Calculated properties

compound & symmetry & system & measured & functional & remark & magnetization M [μB per atom] \\
\hline
NiCo2Ge2 & P-6m2 & (11-20) surface, 3.9 Å film & - & PBEsol & not the ground state & 0.43 \\
Cr₁₆CoNi & C2/m & - & - & r2SCAN & doubtful & 0.36 \\
Fe₆CoPt₂Ni(110) surface & P4mm & slab thickness = 7.7 Å & - & LDA & - & 2.02 \\
Mg₂MnPd₃(101̄0) surface & P3̄m1 & slab thickness = 7.6 Å & - & PBEsol & not the ground state & 0.73 \\
Pt2Ni3 & I4/mmm & (110) surface, 3.8 Å film & - & HSEsol & doubtful: the cells may be in different spin or electronic states, so their differences needn't come from the stated change & 0.79 \\
TaMn₃Cr₂ & Cmmm & - & - & PBEsol & doubtful & 0.11 \\
Co₂AgAl₄ & R3̄m & - & - & PBEsol & - & 0.17 \\
CoRe2O8 & P-3m1 & - & saturation moment per atom = 0.1818 μB (powder, 2 K, VSM M-H curve to 9 T) & LDA & - & 0.27 \\
MnFe₂Co₃(100) surface & Cmmm & slab thickness = 8.3 Å & - & HSE06 & - & 2.66 \\
WV₂O₆(100) surface & P4₂/mnm & slab thickness = 9.3 Å & - & HSE06 & doubtful: the run may have ended in a false, metastable or unconverged electronic or spin state & 0.44 \\
CoPdNi₂(112̄0) surface & R3m & slab thickness = 7.7 Å & - & WC & - & 0.88 \\
Mn₂Fe₄Co & C2 & - & - & r2SCAN & - & 2.88 \\
BaMnPtO₆ & P312 & - & - & TASK & - & 0.11 \\
IrNi3 & P4/mmm & - & - & r2SCAN+rVV10 & - & 0.74 \\
TiMnCo2 & P4/mmm & - & - & MS-PBEl & doubtful & 1.26 \\
EuFe2Si2 & I4/mmm & (101) surface, 7.3 Å film & - & r2SCAN & - & 2.09 \\
Hf₂WTiO₈(010) surface & Immm & slab thickness = 10.0 Å & - & PBEsol & - & 0.15 \\
VIr₂(101) surface & I4₁/amd & slab thickness = 7.4 Å & - & r2SCAN & - & 0.09 \\
IrCoCuAl & - & thin (110)-oriented layer, thickness ~8 Å, Ru replacing the outermost Al atoms & - & SCAN+rVV10 & - & 0.62 \\
MgMoF₆ & C2/m & two-dimensional structure, layer count 1 & - & HSE06+D3 & - & 0.25 \\
CoNi₆Sb & P4/mmm & - & - & SOGGA11 & - & 0.50 \\
RuInO4 & P2/c & (001) surface, 10.4 Å film & - & HSE06 & not the ground state & 0.33 \\
Ba₂Mn₃As₂O₂(100) surface & I4/mmm & slab thickness = 7.8 Å & - & PBEsol & not the ground state & 0.99 \\
ZnVO3 & P-1 & (001) surface, 15.0 Å film & - & MS1 & - & 0.20 \\